Computed values

compound	symmetry	system	functional	remark	result	measured
In2Ga3P5	Imm2	(100) surface, 6.0 Å film	PBE0@PBE	-	electron affinity 4.21 eV	-
cubic perovskite BaNbO3	-	neutral Vac_Nb, 40-atom cell	DFT-PBEsol	doubtful	density of states within about 0.4 eV of the Fermi energy 0.120 states/eV per atom	-
HfSnSi2O8	Imm2	-	DFT-PBE	-	atomic volume 10.4 Å3/atom	-
Nb2RhGa (110) surface	Pmmm, orthorhombic	6.9 Å film	DFT-PBEsol	-	mean nearest-neighbour (NN) spacing 2.682 angstrom; geometric slab thickness excluding atomic radii 5.172 angstrom; shortest interatomic distance d_min 2.626 angstrom	-
V2TaMoC4 (010) surface	C2/m, monoclinic	6.0 Å film	DFT-r2SCAN	-	WF 4.26 eV	-
AgAl3 (010) surface	R-3m, rhombohedral	8.7 Å film	DFT-PBEsol	-	WF 4.06 eV	-
L10 FePd	-	neutral Vac_Fe, under +1.2% of biaxial strain in the (001) plane, 32-atom cell, Fe-rich	SevenNet-l3i5 (machine-learned potential)	-	energy of formation 1.08 eV	-
Ga6P3AsSb2	Pm, monoclinic	neutral Sb_P (site 3 of 3), 24-atom cell	PBE+D3(BJ)	-	theoretical HOMO-LUMO gap 0.000 eV	-
In5Al3P2Sb6	Pm	neutral In-on-Sb antisite (site 4 of 6), 32-atom cell	DFT-PBEsol	doubtful	net spin magnetic moment per cell 0.149 μ_B; largest on-site spin moment 0.009 μ_B	-
Cd4Hg2S5Se	Cm, monoclinic	-	HSE03	-	theoretical largest energy gap near the Fermi level 1.185 eV; theoretical HOMO-LUMO gap 1.185 eV	-
Mg5Zn3	Amm2, orthorhombic	-	DFT-r2SCAN	-	atomic volume 18.5 Å3/atom	-
MgHf2N3I	P4/mmm, tetragonal	-	r2SCAN+rVV10	-	density of states within about 0.4 eV of the Fermi energy 0.185 states/eV per atom	-
Zn4Te2SSe	Amm2, orthorhombic	-	DFT (LDA)	-	enthalpy of formation -0.47 eV/atom	-
Si2CGe	P-4m2	neutral Ge interstitial, 32-atom cell	DFT-PBE	-	maximum displacement of a host atom from its unrelaxed position 1.145 angstrom	-
MoTaS2Se2	P-6m2, hexagonal	-	PBE+D3(BJ)	-	a-axis length 3.289 angstrom; cell parameter along the c axis 12.29 angstrom	-
ZrAsBr	P3m1, trigonal	2D sheet, 3 layers	PBE+D3(BJ)	doubtful	E_vac − E_VBM 6.01 eV	-
Ba2RuNbO6	P4/mmm, tetragonal	N_O (next to 2 Nb), 8.33% N	DFT-r2SCAN	-	density of states within about 0.4 eV of the Fermi energy 0.184 states/eV per atom; near-E_F spin polarization -58.23 %	-
Cd2AsCl (11-20) surface	P3m1, trigonal	4.5 Å film	DFT-PBE	-	surface energy per unit area 0.08 J/m2	-
LiHS	Pmc21	-	DFT-r2SCAN	-	lattice parameter b 3.918 angstrom; cell parameter along the c axis 7.834 angstrom	a = 6.149, b = 3.938, c = 7.834 Å (diffraction, on the paper's own axes)
wurtzite CdS	-	Bi_S, 1 in 18	PBE0	-	theoretical HOMO-LUMO gap 1.210 eV; net spin magnetic moment per cell 1 μ_B; largest on-site spin moment 0.310 μ_B	-
SnSiO4 (010) surface	Cmmm, orthorhombic	9.8 Å film	DFT-PBE	-	E_vac − E_VBM 6.98 eV	-
wurtzite AlAs	P63mc	(11-20) surface, 6.1 Å film	DFT-r2SCAN	-	electron affinity 4.42 eV	AlAs (F-43m): electron affinity = 3.5 eV (approximate value)
PbSnSSe (11-20) surface	R3m, rhombohedral	8.5 Å film	DFT-r2SCAN	doubtful: it includes the strain energy of another functional's geometry	surface energy per unit area 0.21 J/m2	-
CaScPt4	F-43m	neutral Pt-on-Sc antisite, 24-atom cell, from the pure elements	r2SCAN+rVV10	doubtful: it includes the strain energy of another functional's geometry	energy of formation 2.56 eV	-
ScIn3O6	Pc	-	DFT-PBE	doubtful	harmonic average of the effective mass of holes over crystal directions 1.785 mₑ	-
BaTiO3	Amm2	-	DFT-PBE	-	a-axis length 3.982 angstrom; lattice parameter b 5.808 angstrom; cell parameter along the c axis 5.860 angstrom; mass density 5.714 g/cm^3; mean nearest-neighbour (NN) spacing 2.069 angstrom; average nearest-neighbor distance around Ba (CN = 12) 2.887 angstrom	a = 3.99, b = 5.669, c = 5.682 Å (diffraction, on the paper's own axes); BaTiO3 (P4mm): density = 6.02 g/cm³ (300 K)
NbAl12 (001) surface	Im-3, cubic	11.4 Å film	PET-MAD-S 1.6 (machine-learned potential)	-	surface energy per unit area 1.19 J/m2	-
Al2O3	R-3, rhombohedral	Sn_Al (site 1 of 3), 1 in 16	DFT (LDA)	-	energy of substitution 7.52 eV	-
HfTiO4	I-4m2	V substituting for Ti, 1 in 5	r2SCAN+D3(BJ)	-	net spin magnetic moment per cell 1 μ_B; largest on-site spin moment 0.833 μ_B	-
PdNiGeSi (001) surface	P21, monoclinic	16.7 Å film	PET-OMat-S (machine-learned potential)	doubtful: the cells may differ in a second way, such as a distortion that only some of them made, so their differences needn't come from the stated change	surface energy per unit area 0.83 J/m2	-
LaGa2	P6/mmm	(10-11) surface, 5.7 Å film	DFT (LDA)	doubtful: it includes the strain energy of another functional's geometry	surface energy per unit area 1.06 J/m2	-
InGa5Al2As8	Pm, monoclinic	-	PET-OMat-S (machine-learned potential)	-	enthalpy of formation -0.34 eV/atom	-